First-principles data

compound, symmetry, case, theory, theoretical band gap [eV], experiment
Mo4SiCN2, Pmm2, -, DFT-HSE06, 0.00, -
strontium cadmium oxide SrCd5O6, "C2/m, monoclinic", -, DFT-HSE06, 1.62, -
Ga2Al2N3P, Cmm2, "+1.5% biaxial strain in the (001) plane, other dimensions held", SCAN, 0.48, -
hafnium digermanide, "P6222, hexagonal", at the lattice parameters of TaGe2, WC, 0.00, "unstrained HfGe2 (Cmcm): band gap = 0 eV (a metal, no gap)"
strontium nickel arsenide SrNi2As2, "I4/mmm, tetragonal", "biaxially strained by +3% in the (100) plane, cell otherwise fixed", DFT-PBEsol, 0.00, "unstrained SrNi2As2 (I4/mmm): band gap = 0 eV (a metal, no gap)"
beryllium copper tin telluride BeCu2SnTe4, "I-42m, tetragonal", -, DFT-r2SCAN, 0.00, -
calcium zirconium tin nitride Ca2ZrSnN4, "P2/m, monoclinic", at 4 GPa, evGW0@PBEsol, 2.17, -
Mn2FeNi, Pmm2, -, LAK, 0.00, -